First-principles data

When Ti₄Si₃Ge (#10) is calculated with PBEsol, the lattice constant a is 4.281 Å, the b-axis lattice constant is 3.614 Å and the lattice constant c is 7.539 Å.

We ran PBEsol on a (101̄0)-cut slab of Ta₂NbN₃ (slab thickness of about 9 Å, surface indexed in the ordered cell) and found that its lattice constant a is 2.895 Å, its b-axis lattice constant is 5.184 Å, its average nearest-neighbor distance is 2.031 Å and its height difference Δz between the highest and lowest atoms is 8.060 Å.

When iodine incorporated on the sulfur sublattice (site 1 of 7) in W₄S₇Se (#156) (substituted fraction x = 1/28) is calculated with PBE+D3(BJ), the lattice constant a is 3.174 Å, the lattice constant c is 24.73 Å, the avg. dopant–NN distance (3 neighbors) is 2.794 Å and the change in cell volume per atom is 1.608 %.

When Cd2Hg2Cl3I5 (Pmm2) is calculated with PBE+D3(BJ), the lattice constant a is 4.308 Å, the b-axis lattice constant is 4.389 Å and the lattice constant c is 22.41 Å.

When chlorine incorporated on the selenium sublattice (site 5 of 5) in a sheet of Ga₆Se₅S (substituted fraction x = 1/15) is calculated with r2SCAN, the lattice constant a is 3.775 Å, the b-axis lattice constant is 19.35 Å, the height difference Δz between the highest and lowest atoms is 4.810 Å, the avg. dopant–NN distance (3 neighbors) is 2.533 Å and the areal strain based on area per atom is 0.411 %.

We ran PBEsol on W₃MoB₈ (#156) and found that its lattice constant a is 3.004 Å and its lattice constant c is 13.92 Å.

When FeCo₅ (#8) is calculated with PBEsol (remark: doubtful: the cell may not be fully relaxed), the lattice constant a is 12.76 Å, the b-axis lattice constant is 2.454 Å and the lattice constant c is 9.079 Å.

We ran PBE on mercury incorporated on the potassium sublattice in K₂TaNbO₆ (#225) (substituted fraction x = 1/6) and found that its lattice constant a is 8.060 Å, its avg. dopant–NN distance (12 neighbors) is 2.872 Å and its change in cell volume per atom is 0.193 %.

When YSc2In2N5 (C2/m) is calculated with PBE, the lattice constant a is 10.81 Å, the b-axis lattice constant is 3.320 Å, the lattice constant c is 8.108 Å, the density ρ is 6.236 g/cm³, the average nearest-neighbor distance is 2.283 Å and the lattice angle β of the conventional cell is 118.9 °.

When copper incorporated on the iridium sublattice (next to 3 Ga and 6 Th) in ThIrGa (#157) (substituted fraction x = 1/9) is calculated with r2SCAN, the lattice constant a is 7.220 Å, the lattice constant c is 4.094 Å, the avg. dopant–NN distance (9 neighbors) is 2.949 Å and the change in cell volume per atom is -0.031 %.

When AlH₃ (aluminum hydride) (#227) is calculated with PBE, the lattice constant a is 9.079 Å. In experiments on it, a = 9.004 Å (powder neutron and synchrotron X-ray diffraction).

When In₂Ga₂AsSb₃ (#1) is calculated with r2SCAN, the lattice constant a is 4.404 Å, the b-axis lattice constant is 7.633 Å and the lattice constant c is 7.640 Å.